DFT results

crystal & space group & case & theory & remark & result & measured \\
\hline
monoclinic ZrO2 & - & Ca_Zr, site fraction 1/8 & hybrid DFT (HSE06) & - & computed widest gap near the Fermi level 3.349 eV; computed gap between filled and empty levels 1.671 eV; net spin moment of the cell 2 μB; largest spin moment on one atom 0.695 μB & undoped ZrO2 (monoclinic, P21/c): band gap 5.83 eV (direct) \\
Cs2CaCl2I2 & I4/mmm & - & PBEsol+D3(BJ) & - & computed widest gap near the Fermi level 4.371 eV; computed gap between filled and empty levels 4.371 eV & - \\
HfCl2Br2 & P2/c & - & DFT (PBEsol) & - & computed widest gap near the Fermi level 3.290 eV; computed gap between filled and empty levels 3.290 eV & - \\
YSc2InN4 & C2/m, No. 12 & Zr_Y, site fraction 1/4 & hybrid DFT (HSE06) & - & computed widest gap near the Fermi level 1.676 eV; computed gap between filled and empty levels 0.000 eV & - \\
CdZn7SeTe7 & Pm, No. 6 & v_Te^0 (site 3 of 7), 32-atom supercell & DFT (r2SCAN) & - & computed widest gap near the Fermi level 1.421 eV; computed gap between filled and empty levels 1.421 eV & - \\
MgTa2N4 & Cmcm, No. 63 & H_i^0, 42-atom supercell & r²SCAN+D3(BJ) & - & computed widest gap near the Fermi level 0.505 eV; computed gap between filled and empty levels 0.000 eV & - \\
In5GaP6 & P2 & As substituting for P (next to 1 Ga and 3 In), 1 in 12 & DD-RSH-CAM & - & computed widest gap near the Fermi level 1.416 eV; computed gap between filled and empty levels 1.416 eV & - \\
Sn2Pt3SSe9 & P3m1, No. 156 & Se_Pt^0 (site 1 of 3), 45-atom supercell & HISS & - & computed widest gap near the Fermi level 0.287 eV; computed gap between filled and empty levels 0.287 eV & - \\
Ba3Mg2Cu2Sb4 & P-3m1, No. 164 & Sr_Ba (12-fold site), site fraction 1/12 & DSH & - & computed widest gap near the Fermi level 0.772 eV; computed gap between filled and empty levels 0.772 eV & - \\
SrCrO4 & I41/a, No. 88 & - & DD-RSH-CAM & - & computed widest gap near the Fermi level 5.939 eV; computed gap between filled and empty levels 5.939 eV & SrCrO4 (P21/c): band gap 2.44 eV \\
Ga2BN3 & Imm2 & neutral Ga-on-N antisite (next to 1 B), 30-atom cell & GW (G₀W₀@r²SCAN) & - & computed widest gap near the Fermi level 1.921 eV; computed gap between filled and empty levels 1.921 eV & - \\
BeZnS2 & Pna21, No. 33 & - & vdW-DF-cx+U & - & computed widest gap near the Fermi level 3.658 eV; computed gap between filled and empty levels 3.658 eV & - \\
Ga3PAs2 & Pm, No. 6 & - & PBEsol+D3(BJ) & - & computed widest gap near the Fermi level 0.955 eV; computed gap between filled and empty levels 0.955 eV & - \\
GaAl3PAs3 & Amm2, No. 38 & - & DFT (LDA) & - & computed widest gap near the Fermi level 1.082 eV; computed gap between filled and empty levels 1.082 eV & - \\
Cd5Zn5S8Se2 & Cm, No. 8 & - & SOGGA & - & computed widest gap near the Fermi level 1.042 eV; computed gap between filled and empty levels 1.042 eV & - \\
SnWO5 & C2, No. 5 & Bi_Sn, site fraction 1/4 & hybrid DFT (HSE06) & doubtful: a hybrid seldom loses a moment, so this one has probably kept a false state from its start & computed widest gap near the Fermi level 1.464 eV; computed gap between filled and empty levels 0.000 eV; net spin moment of the cell 0.000 μB; largest spin moment on one atom 0.000 μB & - \\
beta-B3Si & - & - & HISS & - & computed widest gap near the Fermi level 2.514 eV; computed gap between filled and empty levels 2.514 eV & band gap 2.0 eV (diffuse reflectance) \\
Al2O3 & Cm & neutral O vacancy (3-fold site), 30-atom cell & DD-RSH-CAM & - & computed widest gap near the Fermi level 7.178 eV; computed gap between filled and empty levels 7.178 eV & undoped Al2O3 (phase not stated): band gap 8.7 eV \\
NaLiZnO2 & P3m1, No. 156 & K_Na, site fraction 1/9 & GW (G₀W₀@HSE06) & - & computed widest gap near the Fermi level 4.262 eV; computed gap between filled and empty levels 4.262 eV & - \\
Na2ScCrO4 & P2/m & Co substituting for Cr, 1 in 4 & DFT (r2SCAN) & - & computed widest gap near the Fermi level 1.082 eV; computed gap between filled and empty levels 0.089 eV & - \\
Al7P3As3Sb & Imm2 & - & hybrid DFT (HSE06) & - & computed widest gap near the Fermi level 1.495 eV; computed gap between filled and empty levels 1.495 eV & - \\
NaBaBO3 & C2/m & neutral Na vacancy (site 2 of 2), 48-atom cell & DFT (PBEsol) & - & computed widest gap near the Fermi level 3.981 eV; computed gap between filled and empty levels 0.000 eV & - \\
Cs2WO2F4 & C2/m, No. 12 & S_O, site fraction 1/8 & hybrid DFT (HSE06) & - & computed widest gap near the Fermi level 3.201 eV; computed gap between filled and empty levels 3.201 eV & - \\
KLaSiSe4 & P21 & - & hybrid DFT (HSE06) & - & computed widest gap near the Fermi level 3.144 eV; computed gap between filled and empty levels 3.144 eV & - \\
MgPb3S2Se2 & Pmm2, No. 25 & - & MS-B86bl & - & computed widest gap near the Fermi level 0.333 eV; computed gap between filled and empty levels 0.333 eV & - \\
Ti2Fe3As2 & R3m, No. 160 & - & DFT (r2SCAN) & - & computed widest gap near the Fermi level 0.970 eV; computed gap between filled and empty levels 0.970 eV & - \\
1T-HfS2 & P-3m1 & Se substituting for S, 1 in 18 & HSE06+D3(BJ) & - & computed widest gap near the Fermi level 1.484 eV; computed gap between filled and empty levels 1.484 eV & undoped HfS2 (1T layered, P-3m1): band gap 2.0 eV \\
RbLiCrO4 & P63, No. 173 & S_O (5-fold site), site fraction 1/24 & hybrid DFT (HSE06) & - & computed widest gap near the Fermi level 3.359 eV; computed gap between filled and empty levels 3.359 eV & - \\
InGa2AlP4 & I-4, No. 82 & In_Ga^0 (site 1 of 2), 40-atom supercell & hybrid DFT (HSE06) & - & computed widest gap near the Fermi level 2.322 eV; computed gap between filled and empty levels 2.322 eV & - \\
Ba4N2FBr & R-3m & P substituting for N, 1 in 8 & DFT (r2SCAN) & - & computed widest gap near the Fermi level 1.167 eV; computed gap between filled and empty levels 1.167 eV & - \\
Zr2Se3Te & - & v_Se^0 (site 3 of 3) in a sheet, 24-atom supercell & HISS+SOC & - & computed widest gap near the Fermi level 1.415 eV; computed gap between filled and empty levels 0.154 eV & - \\
AgAlSnSe4 & Imma, No. 74 & - & hybrid DFT (HSE06) & - & computed widest gap near the Fermi level 0.717 eV; computed gap between filled and empty levels 0.717 eV & AgAlSnSe4 (tetragonal): band gap 1.85 eV \\